Simulation summary

Q: What does r²SCAN give for cubic Ti6InSn in #200?
A: The D_calc is 6.018 g/cc, the nearest-neighbor distance averaged over all atoms is 2.692 Å, the lattice parameter along the a axis is 5.238 Å and the mean Ti-site bond distance (CN = 14) is 3.043 Å.

Q: What does r²SCAN give for monoclinic NbCr3C2N2 in #12?
A: The D_calc is 6.980 g/cc, the nearest-neighbor distance averaged over all atoms is 2.040 Å, the lattice parameter along the a axis is 11.62 Å, the b is 2.796 Å, the lattice parameter c is 4.829 Å and the interaxial angle β in the conventional cell is 114.1 deg.

Q: What does r²SCAN give for V6SnPb in Pm-3?
A: The D_calc is 8.580 g/cc, the nearest-neighbor distance averaged over all atoms is 2.523 Å, the lattice parameter along the a axis is 4.963 Å and the mean Pb-site bond distance (CN = 12) is 2.784 Å.

Q: What does r²SCAN give for AlNbCN in C2/m?
A: The D_calc is 5.981 g/cc, the nearest-neighbor distance averaged over all atoms is 2.113 Å, the lattice parameter along the a axis is 10.17 Å, the b is 3.028 Å, the lattice parameter c is 5.326 Å and the interaxial angle β in the conventional cell is 98.82 deg.

Task: estimate the r²SCAN result for orthorhombic Ag2SbGaTe4 in #40.
Answer: D_calc 5.638 g/cc, nearest-neighbor distance averaged over all atoms 2.701 Å, lattice parameter along the a axis 9.289 Å, b 9.004 Å and lattice parameter c 12.92 Å

Q: What does GGA-PBEsol give for tetragonal Hg2BeSTe2 in #119?
A: The D_calc is 7.124 g/cc, the nearest-neighbor distance averaged over all atoms is 2.518 Å, the lattice parameter along the a axis is 4.212 Å, the lattice parameter c is 18.32 Å and the mean Be-site bond distance (CN = 4) is 2.471 Å.

Task: estimate the HSE06 result for Ca2ScO3F in P4/nmm.
Answer: D_calc 3.281 g/cc, nearest-neighbor distance averaged over all atoms 2.099 Å, lattice parameter along the a axis 4.007 Å, lattice parameter c 12.11 Å and mean radius of the first coordination shell around the calcium site 2.336 Å

Task: estimate the GGA-PBEsol result for triclinic CuNiPt2 in #2.
Answer: D_calc 16.30 g/cc, nearest-neighbor distance averaged over all atoms 2.573 Å, lattice parameter along the a axis 4.626 Å, b 5.222 Å, lattice parameter c 5.234 Å and mean Cu-site bond distance (CN = 12) 2.638 Å

Q: What does GGA-PBEsol give for YInOSe2 in P4/nmm?
A: The D_calc is 6.048 g/cc, the nearest-neighbor distance averaged over all atoms is 2.454 Å, the lattice parameter along the a axis is 3.934 Å, the lattice parameter c is 13.40 Å and the mean Y-site bond distance (CN = 4) is 2.248 Å.

Q: What does r²SCAN give for LaSc5SiSe3S2 in Cm?
A: The D_calc is 4.551 g/cc, the nearest-neighbor distance averaged over all atoms is 2.654 Å, the lattice parameter along the a axis is 6.732 Å, the b is 11.67 Å, the lattice parameter c is 6.830 Å and the interaxial angle β in the conventional cell is 109.6 deg.

Q: What does r²SCAN give for tetragonal Nb5CoZn4 in #123?
A: The D_calc is 8.348 g/cc, the nearest-neighbor distance averaged over all atoms is 2.760 Å, the lattice parameter along the a axis is 2.852 Å, the lattice parameter c is 19.20 Å and the mean radius of the first coordination shell around the niobium site is 2.865 Å.

Task: estimate the r²SCAN result for TaMoW2 in Fm-3m.
Answer: D_calc 16.41 g/cc, nearest-neighbor distance averaged over all atoms 2.767 Å, lattice parameter along the a axis 6.390 Å and mean Mo-site bond distance (CN = 8) 2.767 Å

Q: What does GGA-PBEsol give for tetragonal Mn2FeRh2CoAl2 in #115?
A: The D_calc is 8.216 g/cc, the nearest-neighbor distance averaged over all atoms is 2.508 Å, the lattice parameter along the a axis is 4.108 Å, the lattice parameter c is 5.802 Å and the mean Rh-site bond distance (CN = 8) is 2.514 Å.

Q: What does GGA-PBEsol give for tetragonal Mg2ZnSe2Te in #119?
A: The D_calc is 4.092 g/cc, the nearest-neighbor distance averaged over all atoms is 2.561 Å, the lattice parameter along the a axis is 4.230 Å, the lattice parameter c is 18.12 Å and the mean Mg-site bond distance (CN = 4) is 2.660 Å.

Q: What does r²SCAN give for tetragonal Co5Mo3 in #123 (remark: not the ground state)?
A: The D_calc is 9.604 g/cc, the nearest-neighbor distance averaged over all atoms is 2.524 Å, the lattice parameter along the a axis is 3.047 Å, the lattice parameter c is 10.85 Å and the mean Co-site bond distance (CN = 8) is 2.535 Å.

Task: estimate the r2SCAN+rVV10 result for Hf2MoSe3Te3 in P3m1.
Answer: D_calc 7.571 g/cc, nearest-neighbor distance averaged over all atoms 2.712 Å, lattice parameter along the a axis 3.720 Å, lattice parameter c 19.63 Å and mean Mo-site bond distance (CN = 6) 2.763 Å

Q: What does r²SCAN give for tetragonal Sr6CSeCl6 in #123?
A: The D_calc is 3.278 g/cc, the nearest-neighbor distance averaged over all atoms is 2.862 Å, the lattice parameter along the a axis is 5.939 Å, the lattice parameter c is 11.91 Å and the mean Se-site bond distance (CN = 6) is 3.102 Å.

Task: estimate the r²SCAN result for triclinic ZrTi3B2 in #2.
Answer: D_calc 5.079 g/cc, nearest-neighbor distance averaged over all atoms 2.189 Å, lattice parameter along the a axis 5.527 Å, b 5.527 Å and lattice parameter c 6.225 Å

Q: What does GGA-PBEsol give for hexagonal Ca3Ta2O3Se4 in #173?
A: The D_calc is 5.974 g/cc, the nearest-neighbor distance averaged over all atoms is 2.279 Å, the lattice parameter along the a axis is 9.781 Å, the lattice parameter c is 5.678 Å and the mean radius of the first coordination shell around the selenium site is 2.627 Å.

Task: estimate the HSE06 result for tetragonal Ag2LaYS4 in #119.
Answer: D_calc 4.972 g/cc, nearest-neighbor distance averaged over all atoms 2.744 Å, lattice parameter along the a axis 5.484 Å, lattice parameter c 12.70 Å and mean Ag-site bond distance (CN = 6) 3.019 Å

Q: What does GGA-PBEsol give for rock-salt NaCl in Fm-3m (+0.75% biaxial strain in the (110) plane)?
A: The D_calc is 2.177 g/cc, the nearest-neighbor distance averaged over all atoms is 2.808 Å, the shortest center-to-vertex distance in the Na coordination polyhedron is 2.808 Å, the longest Na–neighbour distance in the first coordination sphere is 2.826 Å and the strain along the (110) plane normal is -0.530 %.
As measured, unstrained NaCl (rock salt, Fm-3m) has a density of 2.2 g/cm³ (290 K).

Task: estimate the r2SCAN+rVV10 result for tetragonal AgPbSeBr in #129.
Answer: D_calc 5.248 g/cc, nearest-neighbor distance averaged over all atoms 2.722 Å, lattice parameter along the a axis 4.760 Å, lattice parameter c 13.23 Å and mean Se-site bond distance (CN = 4) 2.851 Å

Task: estimate the r²SCAN result for rhombohedral Pb7S2SeTe4 in #160.
Answer: D_calc 7.910 g/cc, nearest-neighbor distance averaged over all atoms 3.123 Å, lattice parameter along the a axis 4.471 Å and lattice parameter c 76.54 Å

Q: What does HSE06 give for Ag2SbInTe4 in C2?
A: The D_calc is 5.569 g/cc, the nearest-neighbor distance averaged over all atoms is 2.834 Å, the lattice parameter along the a axis is 9.330 Å, the b is 13.18 Å, the lattice parameter c is 6.599 Å and the interaxial angle β in the conventional cell is 135.0 deg.

Task: estimate the r²SCAN result for rhombohedral Zr4WN5 in #166.
Answer: D_calc 8.830 g/cc, nearest-neighbor distance averaged over all atoms 2.253 Å, lattice parameter along the a axis 3.220 Å, lattice parameter c 38.88 Å and mean W-site bond distance (CN = 6) 2.200 Å

Task: estimate the GGA-PBEsol result for LaNi2Sb2 in I4/mmm.
Answer: D_calc 8.285 g/cc, nearest-neighbor distance averaged over all atoms 2.666 Å, lattice parameter along the a axis 4.360 Å, lattice parameter c 10.54 Å and mean La-site bond distance (CN = 18) 3.459 Å

Q: What does GGA-PBEsol give for NbNi8 in I4/mmm?
A: The D_calc is 9.423 g/cc, the nearest-neighbor distance averaged over all atoms is 2.455 Å, the lattice parameter along the a axis is 7.484 Å, the lattice parameter c is 3.540 Å and the mean Ni-site bond distance (CN = 12) is 2.494 Å.

Q: What does r²SCAN give for V6WPd in Cmmm?
A: The D_calc is 9.038 g/cc and the nearest-neighbor distance averaged over all atoms is 2.583 Å.

Q: What does GGA-PBEsol give for tetragonal EuRhGe3 in #107?
A: The D_calc is 8.252 g/cc, the nearest-neighbor distance averaged over all atoms is 2.554 Å, the lattice parameter along the a axis is 4.362 Å, the lattice parameter c is 9.998 Å and the mean Rh-site bond distance (CN = 5) is 2.409 Å.
As measured, it has a = 4.407, c = 10.068 Å (tetragonal BaNiSn3-type, powder XRD).

Task: estimate the r2SCAN+rVV10 result for rhombohedral In2Pb3S3Te3 in #160.
Answer: D_calc 6.933 g/cc, nearest-neighbor distance averaged over all atoms 2.832 Å, lattice parameter along the a axis 4.170 Å, lattice parameter c 63.47 Å and mean Pb-site bond distance (CN = 3) 2.823 Å

Task: estimate the r²SCAN result for rhombohedral NbSn in #166.
Answer: D_calc 8.736 g/cc, nearest-neighbor distance averaged over all atoms 2.983 Å, lattice parameter along the a axis 3.128 Å, lattice parameter c 14.24 Å and minimum distance from Sn to any other atom 2.983 Å

Task: estimate the GGA-PBEsol result for tetragonal Fe4RhGa5 in #123.
Answer: D_calc 9.360 g/cc, nearest-neighbor distance averaged over all atoms 2.483 Å, lattice parameter along the a axis 2.888 Å, lattice parameter c 14.35 Å and mean Rh-site bond distance (CN = 14) 2.725 Å